First-principles data

Hf2NiIr3Si4 [No. 115]
functional: r2SCAN
remark: metallic, and in good metals electrons carry most of the heat
ratio of bulk modulus to shear modulus: 3.43
speed of longitudinal sound waves: 4.95 km s⁻¹
transverse elastic wave velocity vt: 2.27 km s⁻¹
average sound velocity: 2.56 km s⁻¹
Debye temp.: 308 K
amorphous limit of the lattice thermal conductivity: 0.87 W/m-K

Rh4Cu [No. 87]
functional: r2SCAN
remark: metallic, and in good metals electrons carry most of the heat
ratio of bulk modulus to shear modulus: 2.08
speed of longitudinal sound waves: 5.96 km s⁻¹
transverse elastic wave velocity vt: 3.23 km s⁻¹
average sound velocity: 3.60 km s⁻¹
Debye temp.: 452 K
amorphous limit of the lattice thermal conductivity: 1.2 W/m-K

BaCu2SnS4 [No. 5]
functional: r2SCAN
ratio of bulk modulus to shear modulus: 2.11
speed of longitudinal sound waves: 3.81 km s⁻¹
transverse elastic wave velocity vt: 2.05 km s⁻¹
average sound velocity: 2.29 km s⁻¹
Debye temp.: 236 K
amorphous limit of the lattice thermal conductivity: 0.53 W/m-K
experiment: BaCu2SnS4 (P31): Debye temperature 275.4 K (polycrystal, calorimetric, T^3 term of low-temperature heat capacity)

Y2Zn2Sn [No. 65]
functional: r2SCAN
remark: metallic, and in good metals electrons carry most of the heat
ratio of bulk modulus to shear modulus: 1.79
speed of longitudinal sound waves: 4.41 km s⁻¹
transverse elastic wave velocity vt: 2.50 km s⁻¹
average sound velocity: 2.78 km s⁻¹
Debye temp.: 293 K
amorphous limit of the lattice thermal conductivity: 0.66 W/m-K

Na2Ba6Cr2Ru2O17 [P63/mmc]
functional: r2SCAN
ratio of bulk modulus to shear modulus: 1.99
speed of longitudinal sound waves: 4.92 km s⁻¹
transverse elastic wave velocity vt: 2.70 km s⁻¹
average sound velocity: 3.01 km s⁻¹
Debye temp.: 363 K
amorphous limit of the lattice thermal conductivity: 0.94 W/m-K

Tb3FeB7 [No. 63]
functional: r2SCAN
remark: metallic, and in good metals electrons carry most of the heat
ratio of bulk modulus to shear modulus: 1.18
speed of longitudinal sound waves: 6.71 km s⁻¹
transverse elastic wave velocity vt: 4.23 km s⁻¹
average sound velocity: 4.66 km s⁻¹
Debye temp.: 615 K
amorphous limit of the lattice thermal conductivity: 1.7 W/m-K

LaB2O4F [No. 61]
functional: r2SCAN
ratio of bulk modulus to shear modulus: 2.38
speed of longitudinal sound waves: 5.61 km s⁻¹
transverse elastic wave velocity vt: 2.91 km s⁻¹
average sound velocity: 3.25 km s⁻¹
Debye temp.: 424 K
amorphous limit of the lattice thermal conductivity: 1.2 W/m-K

CH3CoNa3O7P2 [P21/m]
functional: r2SCAN+rVV10
ratio of bulk modulus to shear modulus: 2.00
speed of longitudinal sound waves: 5.39 km s⁻¹
transverse elastic wave velocity vt: 2.95 km s⁻¹
average sound velocity: 3.29 km s⁻¹
Debye temp.: 437 K
amorphous limit of the lattice thermal conductivity: 1.2 W/m-K

Sc2Ni3Si [No. 166]
functional: r2SCAN
remark: metallic, and in good metals electrons carry most of the heat
ratio of bulk modulus to shear modulus: 1.81
speed of longitudinal sound waves: 6.75 km s⁻¹
transverse elastic wave velocity vt: 3.81 km s⁻¹
average sound velocity: 4.23 km s⁻¹
Debye temp.: 528 K
amorphous limit of the lattice thermal conductivity: 1.4 W/m-K

La6CoIr2Pt [No. 146]
functional: r2SCAN
remark: metallic, and in good metals electrons carry most of the heat
ratio of bulk modulus to shear modulus: 2.86
speed of longitudinal sound waves: 2.94 km s⁻¹
transverse elastic wave velocity vt: 1.44 km s⁻¹
average sound velocity: 1.61 km s⁻¹
Debye temp.: 155 K
amorphous limit of the lattice thermal conductivity: 0.34 W/m-K

CoGeS [No. 14]
functional: r2SCAN
ratio of bulk modulus to shear modulus: 1.35
speed of longitudinal sound waves: 6.59 km s⁻¹
transverse elastic wave velocity vt: 4.02 km s⁻¹
average sound velocity: 4.44 km s⁻¹
Debye temp.: 545 K
amorphous limit of the lattice thermal conductivity: 1.4 W/m-K

ordered In0.875Al0.125P [No. 216]
functional: r2SCAN+rVV10
ratio of bulk modulus to shear modulus: 2.06
speed of longitudinal sound waves: 5.16 km s⁻¹
transverse elastic wave velocity vt: 2.80 km s⁻¹
average sound velocity: 3.13 km s⁻¹
Debye temp.: 319 K
amorphous limit of the lattice thermal conductivity: 0.70 W/m-K

Ta2Co2Ir [No. 127]
functional: r2SCAN
remark: metallic, and in good metals electrons carry most of the heat
ratio of bulk modulus to shear modulus: 2.00
speed of longitudinal sound waves: 5.22 km s⁻¹
transverse elastic wave velocity vt: 2.86 km s⁻¹
average sound velocity: 3.19 km s⁻¹
Debye temp.: 394 K
amorphous limit of the lattice thermal conductivity: 1.0 W/m-K

Sc2BiP [No. 194]
functional: r2SCAN
remark: metallic, and in good metals electrons carry most of the heat
ratio of bulk modulus to shear modulus: 1.99
speed of longitudinal sound waves: 4.70 km s⁻¹
transverse elastic wave velocity vt: 2.58 km s⁻¹
average sound velocity: 2.87 km s⁻¹
Debye temp.: 303 K
amorphous limit of the lattice thermal conductivity: 0.69 W/m-K

LuZrSb [No. 139]
functional: r2SCAN
remark: metallic, and in good metals electrons carry most of the heat
ratio of bulk modulus to shear modulus: 2.03
speed of longitudinal sound waves: 4.03 km s⁻¹
transverse elastic wave velocity vt: 2.20 km s⁻¹
average sound velocity: 2.45 km s⁻¹
Debye temp.: 252 K
amorphous limit of the lattice thermal conductivity: 0.56 W/m-K

CsHg2 [No. 74]
functional: r2SCAN
remark: metallic, and in good metals electrons carry most of the heat
ratio of bulk modulus to shear modulus: 2.85
speed of longitudinal sound waves: 1.50 km s⁻¹
transverse elastic wave velocity vt: 0.73 km s⁻¹
average sound velocity: 0.83 km s⁻¹
Debye temp.: 73 K
amorphous limit of the lattice thermal conductivity: 0.15 W/m-K